DFT results

| compound | space group | system | measured | theory | remark | computed lowest direct bandgap [eV] |
|---|---|---|---|---|---|---|
| cubic SrZrO3 | Pm-3m | at 4.5 GPa | - | HSE06 | - | 5.300 |
| SnSSe | P3m1 | +2.4% biaxial strain in the (0001) plane | - | PBE0@PBE | - | 2.021 |
| ScIn3N4 | Pm-3m | - | - | PBE0 | doubtful: the step to a band edge, which was taken from another method's bands, may not hold here | 2.258 |
| Sn3Ge3N8 | R-3m | (0001)-plane biaxial strain: +2.25% | - | PBEsol | - | 0.653 |
| PbSbAsO6 | P312 | (0001) in-plane biaxial strain of +2.4%, no out-of-plane cell relaxation | - | HSE06 | - | 3.327 |
| CsYCdSe3 | Cmcm | +2% biaxial strain in the (010) plane, other dimensions held | CsYCdSe3 (Cmcm): optical gap 2.54 eV (for light along the 11.1 Å axis, at an unstated temperature, by optical absorption, on a single crystal) | HSE06@PBE | - | 2.926 |
| InGaB2N4 | Amm2 | - | - | PBE0@PBE | - | 3.803 |
| InGa2Al3N6 | P3m1 | - | - | HSE06@PBE | - | 2.358 |
| K3RbSeTe4 | R3m | - | - | rev-vdW-DF2 | - | 0.939 |
| MgZnTe2 | Cm | - | - | HSE06@PBE | - | 2.558 |
| Sc2O3 | P42/mcm | - | Sc2O3 (Ia-3): band gap 6.0 eV (approximate) | HSEsol | - | 1.683 |
| Pb4Hg4S7Se | Cm | on the lattice of Pb4Cd4S7Se | - | HSE06@PBE | - | 1.816 |
| ZnO | - | (0001)-plane biaxial strain: +1.5% | unstrained ZnO (wurtzite, P63mc): band gap 3.37 eV (bulk) | HSE06@PBE | - | 2.435 |
| RbLiTa2O6 | Pmm2 | +2% uniaxial strain along [100] | - | GW (G₀W₀@PBE) | - | 3.506 |
| ScGaAl2N4 | Cm | - | - | PBE | - | 3.154 |
| KF | Fm-3m | +1% axial strain in the [001] direction | unstrained KF (rocksalt, Fm-3m): band gap 10.9 eV (80 K, direct, Γ15(3/2)-Γ1 interband threshold, optical absorption) | PBE+D3(BJ) | - | 6.131 |
| ScGaN2 | R3m | lattice fixed to that of ScInN2 | - | PBE | - | 1.306 |
| PbCaTi2O6 | P4/mmm | at 1.5 GPa | - | HSEsol | - | 3.419 |
| Li4PCl | R-3m | - | - | GW (G₀W₀@PBE) | - | 1.923 |
| rutile SnO2 | P42/mnm | (110)-plane biaxial strain: +2.4% | unstrained SnO2 (P42/mnm): band gap 3.6 eV (bulk) | HSEsol | - | 2.159 |
| RbKNb2O6 | P4/mmm | -1.6% axial strain in the [001] direction | - | LDA | - | 1.383 |
| HfTi3O8 | C222 | (001)-plane biaxial strain: -2% | - | PBE | - | 2.253 |
| MgZn4O5 | C2/m | +1.5% uniaxial strain along [001] | Zn0.8Mg0.2O (alloy, Fm-3m): smallest direct gap 4.73 eV (film, abstract says band gap) | PBEsol | - | 1.644 |
| CuPt-ordered In2PAs | - | (0001) in-plane biaxial strain of +2%, no out-of-plane cell relaxation | - | PBEsol | doubtful: the gap is so narrow that the bands may be crossed or inverted | 0.037 |